MgEu4Pt (space group F-43m) | PBE+U | lattice constant a: 14.93 Å
strontium calcium fluoride (SrCa₂F₆) (space group P-3m1, #164), (0001) in-plane biaxial strain of -2.4% | DFT-PBEsol | lattice constant a: 3.827 Å | lattice constant c: 9.797 Å | density: 3.766 g/cm³ | mean distance to the nearest neighbour: 2.360 Å | shortest distance from F to its first shell of neighbours: 2.344 Å | longest distance from F to its first shell of neighbours: 2.726 Å
chromium nitride (CrN) (space group I4/mmm, #139) | DFT-PBE | lattice constant a: 2.932 Å | lattice constant c: 4.119 Å | density: 6.189 g/cm³ | mean distance to the nearest neighbour: 2.060 Å | shortest distance from N to its first shell of neighbours: 2.060 Å | longest distance from N to its first shell of neighbours: 2.073 Å; vs experiment: CrN (cubic, Fm-3m): density 6.14 g/cm³ (theoretical density)
InGaN2 (space group P3m1) | DFT-PBEsol | lattice constant a: 3.354 Å | lattice constant c: 5.501 Å | density: 6.587 g/cm³ | mean distance to the nearest neighbour: 1.993 Å | shortest distance from Ga to its first shell of neighbours: 1.923 Å | longest distance from Ga to its first shell of neighbours: 2.024 Å
yttrium scandium gallium nitride (Y₂ScGaN₄) (space group R-3m, #166), under uniaxial strain of -3% in the [1-100] direction | DFT-r2SCAN | lattice constant a: 3.252 Å | lattice constant c: 31.85 Å | density: 5.817 g/cm³ | mean distance to the nearest neighbour: 2.194 Å | shortest distance from Y to its first shell of neighbours: 2.318 Å | longest distance from Y to its first shell of neighbours: 2.403 Å
CdZnS2 (space group P3m1), -2% biaxial strain in the (11-20) plane | DFT-PBEsol | lattice constant a: 3.901 Å | lattice constant c: 6.401 Å | density: 4.666 g/cm³ | mean distance to the nearest neighbour: 2.354 Å | shortest distance from Cd to its first shell of neighbours: 2.470 Å | longest distance from Cd to its first shell of neighbours: 2.491 Å
rhenium boride (Re₃B) (space group Cmcm, #63), under uniaxial strain of +1% in the [100] direction | DFT-PBE | lattice constant a: 2.931 Å | lattice constant b: 9.373 Å | lattice constant c: 7.319 Å | density: 18.81 g/cm³ | mean distance to the nearest neighbour: 2.238 Å | shortest distance from B to its first shell of neighbours: 2.223 Å; vs experiment: Re3B (Cmcm): a = 2.89, b = 9.313, c = 7.258 Å (diffraction, on the paper's own axes); unstrained Re3B (Cmcm): density 19.4 g/cm³
MnPd₂ intermetallic (space group Pnma, #62), (001) in-plane biaxial strain of -1% | DFT-PBEsol | lattice constant a: 5.344 Å | lattice constant b: 3.890 Å | lattice constant c: 8.107 Å | density: 10.55 g/cm³ | mean distance to the nearest neighbour: 2.646 Å | shortest distance from Mn to its first shell of neighbours: 2.636 Å
TiGeO₄ (space group P-42₁m, #113) | DFT-r2SCAN | lattice constant a: 4.496 Å | lattice constant c: 5.885 Å | density: 5.152 g/cm³ | mean distance to the nearest neighbour: 1.903 Å | shortest distance from Ti to its first shell of neighbours: 1.955 Å | longest distance from Ti to its first shell of neighbours: 1.961 Å
ZrTiSe3Te, sheet | DFT-PBEsol | lattice constant a: 3.615 Å | lattice constant b: 6.352 Å | mean distance to the nearest neighbour: 2.605 Å | height between the outermost atoms: 3.469 Å
magnesium antimonide (Mg₃Sb₂) (space group P-3m1, #164), under uniaxial strain of +1.6% in the [0001] direction | DFT-PBEsol | lattice constant a: 4.542 Å | lattice constant c: 7.295 Å | density: 4.033 g/cm³ | mean distance to the nearest neighbour: 2.879 Å | shortest distance from Sb to its first shell of neighbours: 2.825 Å | longest distance from Sb to its first shell of neighbours: 3.092 Å; vs experiment: unstrained Mg3Sb2 (α, La2O3 type, P-3m1): a = 4.582, c = 7.243 Å; unstrained Mg3Sb2 (α, P-3m1): density 4.088 g/cm³
MgZnO2 (space group Pm), -0.5% biaxial strain in the (001) plane | DFT-PBE | lattice constant a: 5.233 Å | lattice constant b: 3.025 Å | lattice constant c: 7.448 Å | density: 5.142 g/cm³ | mean distance to the nearest neighbour: 2.124 Å | shortest distance from O to its first shell of neighbours: 2.104 Å